With optB88-vdW, we obtain for LiB₂C₂ (space group R3̄m) a formation energy of -0.09 eV per atom.
With DD-r2SCANH with spin-orbit coupling, we obtain for tetragonal LaVO₄ (space group I4₁/amd) a smallest vertical gap relative to the band gap Eg, both from DD-r2SCANH of 0.04 eV.
Calculations on Cd₄BeS₅ (space group I4̄) with r2SCAN meta-GGA yield a bulk modulus B of 66 GPa.
Calculations on La₄GeTe₄ (space group Cmce) with r2SCAN+D4 yield a shear modulus of elasticity of 27 GPa and an E of 70 GPa.
With r2SCAN+rVV10, we obtain for KSr₂YPtZn₃ (space group P6̄m2) a volumetric mass density of 4.44 g/cm^3, a signed distance to the hull of all other phases (positive above) of 44 meV atom⁻¹, a cohesive energy of 2.98 eV per atom and a DOS at EF of 0.62 per eV per atom.
With r2SCAN+rVV10, we obtain for In₂O₃ (space group Pbca) a mean atomic volume of 12.4 Å3/atom. Measurements on In2O3 (R-3c) find a volume of 12.61 Å³/atom (diffraction).
Calculations on Ta₃W₂AuSb (space group Cmmm) with r2SCAN meta-GGA yield a calculated E_gap of 0.00 eV.
With r2SCAN meta-GGA, we obtain for HfCo₁₅Ga₁₆ (space group Fm3̄m) a volumetric mass density of 9.31 g/cm^3, a signed distance to the hull of all other phases (positive above) of 65 meV atom⁻¹, a cohesive energy of 3.99 eV per atom and a DOS at EF of 0.29 per eV per atom.
With r2SCAN meta-GGA, we obtain for RbHf4N5 (space group P-6m2) a formation energy of -1.60 eV per atom.
Calculations on a carbon substitutional on nitrogen (C_N) in Zn₂GaVN₄ (space group Pbca) with r2SCAN, against HSE06's band edges yield a dopant acceptor ionisation energy from the valence-band edge of 0.84 eV and an energy separation between the deepest defect level and the nearest band edge of 0.84 eV.
With r2SCAN meta-GGA, we obtain for CrFePt₂ (space group P4/mmm) a volumetric mass density of 14.55 g/cm^3, a signed distance to the hull of all other phases (positive above) of 23 meV atom⁻¹, a cohesive energy of 5.25 eV per atom and a DOS at EF of 0.76 per eV per atom.
With r2SCAN meta-GGA, we obtain for Ta₃C₂N (space group P6₃/mmc) a bulk modulus B of 342 GPa.
Calculations on CsY₃Sb₂Te₂ (space group R3̄m) with r2SCAN+rVV10 yield a shear modulus of elasticity of 27 GPa and an E of 68 GPa.
With r2SCAN meta-GGA, we obtain for Th5Pt2In4 (space group Pbam) a calculated E_gap of 0.00 eV.
Calculations on Zr₇W₂Ge₂C₈ (space group P6₃/mmc) with DFT-LDA yield a formation energy of -0.68 eV per atom.
Calculations on BaLa₂ZnO₅ (space group I4/mcm) (face: (0 0 1)) with r2SCAN, with faces that a learned potential relaxed and DFT didn't yield a formation energy of a 5 nm nanoparticle from MLIP-relaxed slabs (no DFT relaxation) of -2.925 eV per atom.
Calculations on Cs₆Na₃Cl₂ (space group P4/mbm) with r2SCAN+rVV10 yield a mean atomic volume of 61.0 Å3/atom.
With r2SCAN meta-GGA, we obtain for a (110)-oriented surface of Mg₂ZnN₂ (space group I4/mmm) an ionisation energy of 4.46 eV.
Calculations on Mg5InAl9Te20 (space group P1) with r2SCAN+rVV10 yield a formation energy of -0.67 eV per atom.
Calculations on TlVO₃ (space group Pnma) with r2SCAN meta-GGA yield a volumetric mass density of 5.48 g/cm^3, a signed distance to the hull of all other phases (positive above) of 13 meV atom⁻¹ and a cohesive energy of 5.15 eV per atom. Measurements on TlVO3 (Pbcm) find a density of 6.09 g/cm³ (290 K).
With r2SCAN+rVV10, against HSE06's band edges, we obtain for Be on Al's site in Al7As3S6 (space group F222) a dopant acceptor ionisation energy from the valence-band edge of 0.80 eV and an energy separation between the deepest defect level and the nearest band edge of 0.80 eV.
Calculations on LiNb₃O₆ (space group P6₃/mcm) with r2SCAN meta-GGA yield a bulk modulus B of 104 GPa.
With r2SCAN meta-GGA, we obtain for a (202̄3)-oriented surface of InTi₄N₃ (space group P6₃/mmc) a specific surface energy of 1.94 J m-2.
Calculations on DyRe₄Al₈ (space group I4/mmm) with r2SCAN meta-GGA yield a formation energy of -0.21 eV per atom.